compound  symmetry  case  method  energy of formation [eV per atom]  experiment
orthorhombic hydrogen chloride  -  -  r2SCAN meta-GGA  -0.58  -
Cs₂RbInF₆  Fm3̄m  -  r2SCAN meta-GGA  -3.00  -
Mo₃Zn  Pm3̄n  -  r2SCAN meta-GGA  0.03  -
Li3Ga8  Immm  -  DFT (PBE)  -0.14  -
orthorhombic silicon disulfide  -  -  r²SCAN+D3  -0.75  formation enthalpy = -250 kJ/mol (298 K, thermochemical tables)
K3TlF4  Pm-3m  -  HSE06 hybrid DFT  -2.51  -
LiY₂Si₂  P4/mbm  -  DFT (PBEsol)  -0.71  -
SrBrCl  P6̄2m  -  r2SCAN meta-GGA  -2.65  -
BaPtBi  P6̄m2  -  r²SCAN+rVV10  -0.86  -
Li3Ge  R-3m  -  r2SCAN meta-GGA  -0.30  -
sulvanite-type copper niobium selenide  -  -  r2SCAN meta-GGA  -0.61  -
Os₂GaP  P2₁  treated as non-magnetic  r2SCAN meta-GGA  -0.13  -